Computed values

| Formula | Symmetry | System | Method | Remark | Result | expt. |
|---|---|---|---|---|---|---|
| AlGaO₃(11-20) | R-3 | 7.4 Å film | HSE06@PBE | - | CBM depth below vacuum 4.49 eV | - |
| ordered Ge₀.₇₅Si₀.₂₅O₂ | Cmmm | neutral native O interstitial (Oᵢ), 24-atom cell | DFT-PBEsol | - | calculated largest Eg near the Fermi energy 1.819 eV; calculated energy of the lowest unoccupied state relative to the highest occupied state 1.819 eV | - |
| FeNi | - | slab cut parallel to the (101) plane, about 10 Å thick ({111} on the underlying cubic axes), with Mn for the outermost Fe | DFT-PBE | - | D(E) averaged from about 0.2 eV below to about 0.2 eV above EF 0.748 states/eV per atom; spin polarization near the Fermi level -41.80 %; maximum spin magnetic moment on a single atom 3.428 μB | - |
| Ga₂RbCsS₄(100) | C2 | 7.1 Å film | DFT-PBE | - | ionization potential 4.68 eV | - |
| ReVSi₄(100) | C2/m | 11.5 Å film | DFT (r2SCAN) | - | work function φ 4.57 eV | - |
| half-Heusler FeNbSb(110) | - | 6.3 Å film | DFT (r2SCAN) | doubtful | calculated band gap Eg 0.00 eV | bulk FeNbSb (F-43m): band gap 0.41 eV (room-temperature FTIR reflectance) |
| Zr₃CN₂(10-10) | P-3m1 | 8.5 Å film | DFT-PBEsol | - | surface energy σ 2.94 J/m2 | - |
| TiZrLaKO₆ | I-4 | - | DFT-PBEsol | - | atomic volume 12.7 Å^3/atom | - |
| CaF₂ | I4/mmm | neutral native F interstitial (Fᵢ), under +1.5% of biaxial strain in the (001) plane, 24-atom cell | DFT-PBE | - | net μ_spin per cell 1 μB; maximum spin magnetic moment on a single atom 0.456 μB | - |
| Na2CdCl4 | Pbam | (010) surface, 5.9 Å film | DFT-PBE | - | ionization potential 7.01 eV | - |
| franklinite (Fe₂ZnO₄) | - | - | rSCAN | not the ground state | maximum spin magnetic moment on a single atom 4.132 μB | ordered moment 4 μB (spinel, for Fe, extrapolated to 0 K) |
| Ca₂AsCl | P3m1 | Se on the Cl site (Se_{Cl}), 1 in 9 | DFT (r2SCAN) | - | unit-cell parameter a 4.336 Å; unit cell dimension c 7.374 Å; average of the 4 shortest interatomic distances from the doping site 2.871 Å; per-atom volume change ΔV/V0 -0.075 % | - |
| ordered Cd₀.₇₅Hg₀.₂₅Se | P-43m | neutral Cd monovacancy (V_{Cd}), 32-atom cell, from the pure elements | revPBE | doubtful: it includes the strain energy of another functional's geometry | energy of formation 2.36 eV | - |
| β-Si₃N₄(0001) | - | 5.8 Å film | HSE06@PBE | - | CBM depth below vacuum 3.30 eV | Si3N4 (amorphous): electron affinity 2.1 eV |
| Zn₂MgS₂Se(11-20) | P3m1 | 5.9 Å film | PBEsol+D3(BJ) | - | ionization potential 5.98 eV | - |
| Ni2B | I4/mcm | (101) surface, 4.8 Å film | DFT-PBEsol | - | work function φ 5.06 eV | - |
| In₄P₂AsSb | Amm2 | neutral In on the Sb site (In_{Sb}), 32-atom cell, from the pure elements | PET-OMat-S (machine-learned potential) | - | energy of formation 1.25 eV | - |
| B33 NiHf(001) | - | 12.0 Å film | DFT (LDA) | - | D(E) averaged from about 0.2 eV below to about 0.2 eV above EF 0.764 states/eV per atom | - |
| chalcopyrite GaAgSe₂(110) | I-42d | 8.6 Å film | HSE06@PBE | - | ionization potential 6.41 eV | - |
| ordered GeS₀.₅Se₀.₅ | P2₁/m | - | LAK | doubtful: it includes the strain energy of another functional's geometry | formation energy -0.16 eV per atom | - |
| Mo₂NbTaS₈ | - | free-standing 2D crystal | GFN1-xTB (tight binding) | - | D(E) averaged from about 0.4 eV below to about 0.4 eV above EF 0.566 states/eV per atom | - |
| zinc-blende AlP | F-43m | - | PET-MAD-S 1.6 (machine-learned potential) | - | atomic volume 20.5 Å^3/atom | - |
| wurtzite MgTe | - | - | PET-MAD-S 1.6 (machine-learned potential) | - | atomic volume 33.8 Å^3/atom | volume 32.42 Å³/atom (diffraction) |
| In3PAsSb | Cm | (010) surface, 4.4 Å film | MACE-MPA-0 (machine-learned potential) | - | surface energy σ 0.38 J/m2 | - |
| ordered In₀.₅Ga₀.₅Se | P6₃mc | free-standing 2D crystal, 3 layers | optB88-vdW | doubtful | ionization potential 5.89 eV | - |
| rock salt YN(001) | - | 12.3 Å film | PET-OMAD-S+D3(BJ) (machine-learned potential) | - | surface energy σ 1.66 J/m2 | - |
| BiGaInI | P6₃mc | - | DFT-PBE | doubtful | D(E) averaged from about 0.2 eV below to about 0.2 eV above EF 0.100 states/eV per atom | - |
| NiRuSi₂(100) | P2₁ | 9.1 Å film | optB88-vdW | - | work function φ 4.47 eV | - |
| ordered In₀.₈Al₀.₂P | R3m | - | PBE+D3(BJ) | - | K0 69 GPa | - |
| InScRbCsF₆ | F-43m | - | SevenNet-0 (machine-learned potential) | - | formation energy -3.05 eV per atom | - |
| VTaC | P3m1 | - | DFT-PBEsol | - | Debye temperature ΘD from the average sound velocity 487.7 K | - |
| SnPb₄Te₅(11-20) | R-3m | 6.8 Å film | DFT-PBEsol | - | surface energy σ 0.50 J/m2 | - |